At the DFT-PBEsol level, GeIr<sub>4</sub>Si (R-3m, no. 166) shows a density of states within about 0.2 eV of the Fermi energy of 0.865 states/eV per atom. At the DFT-PBE level, HfO<sub>5</sub>W (Pmn2<sub>1</sub>, no. 31) ((010) plane strained biaxially by -1%) shows an a of 3.822 angstrom, a b-axis lattice constant of 3.967 angstrom, a c-axis length of 13.21 angstrom, a density ρ of 7.333 g/cm³, an avg. NN distance r<sub>NN</sub> of 1.897 angstrom and a minimum distance from Hf to its nearest neighbors of 1.987 angstrom. At the Stillinger-Weber (force field) level, Hg<sub>3</sub>SSe<sub>2</sub> (I-4m2, no. 119) (remark: without LO-TO splitting) shows a highest-frequency Γ mode without LO–TO splitting of 337 cm-1. At the MACE-MPA-0 (machine-learned potential) level, HfO<sub>6</sub>PbSnSr (Pmmm, no. 47) (external pressure of 3 GPa) shows a mean atomic volume of 13.8 Å³ per atom. In experiments on O2Si (P3221), the volume is 12.58 Å³/atom (diffraction). At the DFT-PBE level, alpha-quartz O<sub>2</sub>Si shows a mean atomic volume of 13.4 Å³ per atom. According to DFT-r2SCAN, BiClSe (Pnma, no. 62) has a m<sub>e</sub>* of 0.33 m0. At the DFT-PBEsol level, Br<sub>3</sub>ClCs<sub>2</sub>Pd (Amm2, no. 38) shows a B<sub>0</sub> of 10 GPa. According to DFT-r2SCAN, N<sub>8</sub>Nb<sub>4</sub>Ta<sub>3</sub>Zr (P3m1, no. 156) ((0001) plane strained biaxially by +0.5%) has an out-of-plane strain ε<sub>⊥</sub> for the (0001) orientation of -0.248 %. According to DFT-PBEsol, HgMg<sub>7</sub>S<sub>6</sub>Te<sub>2</sub> (P3m1, no. 156) has a heat of formation of -1.07 eV atom⁻¹. According to HSE06@PBE, H<sub>7</sub>Na<sub>5</sub>O<sub>18</sub>Se<sub>4</sub> (P-1, no. 2) ((010) plane strained biaxially by +2.4%) has a calculated minimum vertical band gap of 5.656 eV. According to DFT-PBE, AgAl (C2/m, no. 12) ((100) plane strained biaxially by -0.5%) has a maximum first-shell bond length around silver of 3.019 angstrom and an out-of-plane strain ε<sub>⊥</sub> for the (100) orientation of 0.840 %. According to DFT-PBEsol, C<sub>2</sub>HfSi (P6<sub>3</sub>mc, no. 186) (remark: without LO-TO splitting) has a highest-frequency Γ mode without LO–TO splitting of 839 cm-1. At the DFT (LDA) level, VTa2NbS8 (Pmmm) shows a calculated bandgap of 0.00 eV. According to DFT-HSE06, O<sub>6</sub>PbSc<sub>2</sub>Ti (R32, no. 155) has a calculated bandgap of 2.55 eV. At the MACE-MPA-0 (machine-learned potential) level, B2 AlRu ((001) plane strained biaxially by +1%) shows a lowest optical-branch frequency at the BZ center (negative for an imaginary mode) of 274.6 cm-1. At the DFT-r2SCAN level, NbRuCoAl (P4mm) (+2% uniaxial strain along [001]) shows a lowest optical-branch frequency at the BZ center (negative for an imaginary mode) of 157.0 cm-1. According to DFT-PBE, an atomically thin sheet of NbS<sub>5</sub>SeW<sub>2</sub> (remark: doubtful) has a WF of 5.76 eV. When unstrained SrMn2As2 (P-3m1) is measured, a = 4.306, c = 7.315 Å (X-ray diffraction). According to DFT-PBE, SrMn2As2 (P-3m1) (+1.6% biaxial strain in the (0001) plane) has an a of 4.289 angstrom, a c-axis length of 7.223 angstrom, a density ρ of 5.013 g/cm³, an avg. NN distance r<sub>NN</sub> of 2.589 angstrom, a minimum distance from Sr to its nearest neighbors of 3.176 angstrom and a maximum first-shell bond length around strontium of 3.176 angstrom. According to DFT-PBE, Ti5CN4 (I4/m) has a density of states within about 0.2 eV of the Fermi energy of 0.392 states/eV per atom. According to DFT-PBEsol, Pb<sub>2</sub>STe (P4/nmm, no. 129) (external pressure of 3 GPa) has a mean atomic volume of 28.0 Å³ per atom. According to TPSS, O<sub>9</sub>SeW<sub>2</sub> (P4/mmm, no. 123) (remark: doubtful: the average over energy may be far from the value at the Fermi level itself, and can even change the other way) has a density of states within about 0.4 eV of the Fermi energy of 0.309 states/eV per atom. At the DFT-PBEsol level, Al<sub>4</sub>AsN<sub>2</sub>Sb (P-42m, no. 111) (remark: without LO-TO splitting) shows a highest-frequency Γ mode without LO–TO splitting of 677 cm-1. At the SCAN level, GeI<sub>3</sub>Rb (P2<sub>1</sub>/m, no. 11) shows a calculated bandgap of 2.54 eV. At the SevenNet-0 (machine-learned potential) level, MgO<sub>6</sub>Zn<sub>5</sub> (Cm, no. 8) shows a lowest optical-branch frequency at the BZ center (negative for an imaginary mode) of 80.10 cm-1. According to PET-MAD-S 1.6 (machine-learned potential), WC-type NNb (P-6m2, no. 187) ((0001) plane strained biaxially by -1%) has a strain-induced change in total energy of 3.929 meV atom⁻¹ and a half-trace of the in-plane stress tensor (compression negative) of -5.809 GPa. At the DFT-PBEsol level, GeSi<sub>9</sub> (I-4, no. 82) ((001) plane strained biaxially by -0.8%) shows a mean atomic volume of 20.1 Å³ per atom. According to DFT-PBEsol, Pb3HfTi2O9 (Cmmm) (at 4 GPa) has a mean atomic volume of 12.4 Å³ per atom. According to DFT-PBEsol, N<sub>3</sub>NbTa<sub>2</sub> (P-62c, no. 190) has a B<sub>0</sub> of 319 GPa. At the DFT (LDA) level, Al<sub>3</sub>As<sub>4</sub>Ga (R3m, no. 160) shows a m<sub>e</sub>* of 0.09 m0. According to MACE-MPA-0 (machine-learned potential), WMo3N4 (P-6m2) (+1.5% biaxial strain in the (0001) plane) has a strain-induced change in total energy of 11.07 meV atom⁻¹ and a half-trace of the in-plane stress tensor (compression negative) of 11.38 GPa. At the DFT-PBEsol level, CdSSe<sub>2</sub>Zn<sub>2</sub> (P3m1, no. 156) (external pressure of 0.5 GPa) shows a mean atomic volume of 22.9 Å³ per atom. At the r²SCAN+rVV10 level, Mo<sub>3</sub>Te<sub>8</sub>W (Pm, no. 6) (+2% biaxial strain in (001), no Poisson relaxation) shows a density of states within about 0.4 eV of the Fermi energy of 0.322 states/eV per atom.